Computed values

Compound	Space group	Case	Theory	Remark	Result	measured
ordered HgSe0.5S0.5	C2/m	-	PET-OMat-S (machine-learned potential)	-	volume 26.6 Å³ per atom	-
InSi2	R-3m	-	PBEsol	-	resistivity at 300 K 17.8 μΩ cm	-
Sr3InO	Pm-3m	-	BEEF-vdW	without LO-TO splitting	highest zone-center phonon frequency 216 cm⁻¹	-
YZnNiGe2	I-4m2	-	SevenNet-0 (machine-learned potential)	-	lowest optical phonon at the zone centre (negative if imaginary) -56.17 cm⁻¹	-
InSn2Te3	P-3m1	-	mBEEF	-	density of states within about 0.2 eV of the Fermi level 0.374 states/eV per atom	-
Sr6SnGeNF	F-43m	-	GW (G0W0@r²SCAN)	-	calculated band gap 0.44 eV	-
Na2RaSnSe4	I-42m	-	PBEsol	-	static dielectric constant 11.7	-
AuCu2Al	Pmmm	-	PET-MAD-S 1.6 (machine-learned potential)	without LO-TO splitting	highest zone-center phonon frequency 285 cm⁻¹	-
ordered Zr0.5Ti1.5N	Imma	-	PET-OMat-S (machine-learned potential)	-	volume 13.4 Å³ per atom	-
YCo3B2	P6/mmm	-	PBEsol	-	density of states within about 0.2 eV of the Fermi level 0.534 states/eV per atom	-
wurtzite ZnSe	P63mc	at 1 GPa	PBE0	-	calculated band gap 3.06 eV	ZnSe (wurtzite, P63mc) at ambient pressure: band gap 2.8 eV (0 K, direct)
CuCdGaS3	Cm	-	PBEsol	doubtful: the gap is so narrow that the bands may be inverted	mean electron effective mass 0.08 electron masses	-
Ta5Cr	C2/m	-1% uniaxial strain along [001]	r²SCAN	-	lowest optical phonon at the zone centre (negative if imaginary) 101.1 cm⁻¹	-
AuZnGaSe3	Cm	-	LDA	-	calculated band gap 0.00 eV	-
ordered Cd0.25Zn0.75O	R3m	at 3 GPa	HSE06	-	calculated smallest direct gap 1.694 eV	Cd0.25Zn0.75O (alloy, P63mc): band gap 2.46 eV (film, near-band-edge luminescence)
V2Mn	I4/mmm	-	PET-OMat-S (machine-learned potential)	-	lowest optical phonon at the zone centre (negative if imaginary) 225.7 cm⁻¹	-